formula	space group	method	result	experiment
MoAlB MAB phase	-	PBEsol, quasi-harmonic to first order	average linear thermal expansion coefficient at 300 K (PBEsol) 7.0 ppm/°C; DFT-PBEsol average linear TEC in the range 300–1000 K 8.3 ppm/°C; mode-averaged Grüneisen parameter at 300 K calculated with the PBEsol functional 1.62; (∂P/∂T)_V at 300 K from PBEsol 4.51 MPa/K	linear thermal expansion coefficient = 9.5 10⁻⁶/K (polycrystal, 298 to 1573 K, push-rod dilatometry)
hexagonal SrPb$_4$(PO$_4$)$_3$(OH)	P6$_3$, hexagonal	HSE06	computed band gap E$_g$ 5.09 eV	-
monoclinic Ra$_2$TiO$_4$	P2$_1$/c, monoclinic	r2SCAN	computed band gap E$_g$ 4.50 eV	-
MgGa2Te4	I-42m	DD-RSH-CAM with spin-orbit coupling	computed smallest vertical gap relative to the band gap E$_g$, both from DD-RSH-CAM 0.00 eV	-